First-principles data

At the HSE06+D3 level, skutterudite CeRu4Sb12 shows a lattice constant a of 9.132 Å. Experimentally, it has a = 9.266 Å (X-ray diffraction).